Calculated properties

According to HSE12s, Sr4GeS5 (I4) (P = 2 GPa) (remark: without LO-TO splitting) has a highest-frequency Γ mode without LO–TO splitting of 280 cm⁻¹. According to DFT (PBEsol), MgNiZn (Imma) (on the lattice of MgIrZn) has an electron-phonon coupling strength λ of 0.244 and an electron MFP at 300 K of 12.17 nm. At the hybrid DFT (HSE06) level, Sc3As2S (Immm) (P = 20 GPa) (remark: without LO-TO splitting) shows a highest-frequency Γ mode without LO–TO splitting of 380 cm⁻¹. At the PET-MAD-S 1.6 (machine-learned potential) level, CuAuF6 (R-3) (+1.5% [0001]/[11-20] shear strain) (remark: without LO-TO splitting) shows a highest-frequency Γ mode without LO–TO splitting of 548 cm⁻¹. At the DFT (r2SCAN) level, BaTeO3 (P21/m) shows a volume of 18.7 Å^3/atom. Measurements on BaTeO3 (P21/m) find a volume of 18.76 Å³/atom (diffraction). According to PET-OMat-S (machine-learned potential), Mo3As2P (P-62c) has a v_t (polycrystal) of 3.808 km/s and a Θ_D (elastic) of 502.1 K. According to WC, LaAuO2 (R-3m) (using the AgLaO2 cell parameters) has a theoretical bandgap energy of 2.84 eV. At the DFT (PBEsol) level, Ga5In2N7 (I-4m2) shows a reciprocal of the direction-averaged inverse hole effective mass of 0.247 mₑ, a Voigt–Reuss–Hill shear modulus of 84.89 GPa, a Young's modulus (Voigt–Reuss–Hill average) of 218.4 GPa, a single-crystal elastic constant C11 of 312.1 GPa and a single-crystal elastic constant C12 of 59.93 GPa. According to DFT (r2SCAN), B20 NiSi (P213) has a volume of 11.1 Å^3/atom. Experimentally, NiSi (Pnma) has a volume of 12.09 Å³/atom (diffraction). According to DFT (PBEsol), AlB2-type Zn2Sc ((0001) biaxial strain, ε_∥ = -3%, ε_⊥ = 0) has a lowest optical phonon frequency at Γ (imaginary shown as negative) of 117.2 cm⁻¹. At the r2SCAN+D3(BJ)-ATM level, ZnLi3 (Fm-3m) shows a ΔH_f of -0.09 eV per atom. At the DFT (PBEsol) level, stannite SnMnCu2S4 ((110) plane strained biaxially by +1%) shows a near-Fermi-level density of states (DOS, window half-width ≈ 0.2 eV) of 0.158 states/eV per atom, a spin polarization ratio near the Fermi energy of 26.49 %, a largest single-site spin moment (m_max) of 3.949 Bohr magnetons, a strain energy per atom of 1.482 meV atom⁻¹ and a half-trace of the in-plane stress tensor (compression negative) of 1.212 GPa. Experiment gives unstrained SnMnCu2S4 (I-42m) an ordered moment of 4.28 μB (single crystal, for Mn, 2 K, single-crystal neutron diffraction). According to sX-LDA, KHg2InSe4 (I222) has a theoretical bandgap energy of 1.56 eV. According to SevenNet-l3i5 (machine-learned potential), La2MgGeO6 (R-3) has a ΔH_f of -2.84 eV per atom. At the DFT (LDA) level, Pt3S2 (R32) shows a ΔH_f of -0.15 eV per atom. At the DFT (PBEsol) level, BeCdO2 (I-42d) shows a volume of 10.4 Å^3/atom. According to HSE06+BSE, GaNaO2 (I-42d) ((100) biaxial strain, ε_∥ = -3%, ε_⊥ = 0) has a n(589 nm) with excitonic effects of 1.852. According to DFT (r2SCAN), AlCuRu2 (P4mm) has a ρ(300 K) of 42.2 micro-ohm cm. At the DFT (LDA) level, B33 PdZr shows a near-Fermi-level density of states (DOS, window half-width ≈ 0.2 eV) of 0.732 states/eV per atom and an avg. Fermi velocity v_F of 2.816 10⁵ m/s. According to MACE-MPA-0 (machine-learned potential), Al3NbTi2 (P-6m2) (remark: without LO-TO splitting) has a highest-frequency Γ mode without LO–TO splitting of 274 cm⁻¹. According to DFT (r2SCAN), LaSi2TaO8 (I-4) (remark: without LO-TO splitting) has a highest-frequency Γ mode without LO–TO splitting of 866 cm⁻¹. According to HISS, Au3In2As5 (R3m) (using the In2Au3Sb5 cell parameters) has a near-Fermi-level density of states (DOS, window half-width ≈ 0.2 eV) of 0.529 states/eV per atom. According to PET-OMAD-S+D3(BJ) (machine-learned potential), TlPS2Se2 (C2) has a ΔH_f of -0.17 eV per atom. At the hybrid DFT (HSE06) level, CoRhFeSi (F-43m) (uniaxial strain ∥ [001]: -1%) shows a lowest optical phonon frequency at Γ (imaginary shown as negative) of 220.0 cm⁻¹. According to rev-vdW-DF2+U, ErFe2Si2 (I4/mmm) (+2% biaxial strain in the (001) plane, other dimensions held) has a spin polarization ratio near the Fermi energy of 4.76 % and a largest single-site spin moment (m_max) of 2.979 Bohr magnetons. According to evGW@r2SCAN, InAl5N4As2 (R3) (+0.8% biaxial strain in the (0001) plane) has a theoretical minimum vertical band gap of 2.916 eV. At the SOGGA level, CoMn (Pmma) shows a theoretical bandgap energy of 0.00 eV. According to DFT (LDA), Cd3HgS2Te2 (P3m1) has a volume of 28.9 Å^3/atom. At the DFT (r2SCAN) level, GaB3N4 (Cm) shows a reciprocal of the direction-averaged inverse hole effective mass of 0.826 mₑ, a Voigt–Reuss–Hill shear modulus of 208.0 GPa, a Young's modulus (Voigt–Reuss–Hill average) of 507.1 GPa, an ω_max(Γ) of the simulation cell of 1065 cm⁻¹, an E_mix (ref. GaN and BN, both P63mc) of 332.1 meV atom⁻¹ and a ν (Hill average) of 0.219. At the OFR2 level, VTa2C3 (P4/mmm) shows a near-Fermi-level density of states (DOS, window half-width ≈ 0.4 eV) of 0.442 states/eV per atom. At the MACE-MPA-0 (machine-learned potential) level, CdSrO2 (P3_121) shows a volume of 18.7 Å^3/atom. At the DFT (PBEsol) level, TiTaGaC (P-3m1) (+1.5% biaxial strain in the (0001) plane) shows a near-Fermi-level density of states (DOS, window half-width ≈ 0.2 eV) of 0.312 states/eV per atom, a strain energy per atom of 6.798 meV atom⁻¹ and a half-trace of the in-plane stress tensor (compression negative) of 5.223 GPa.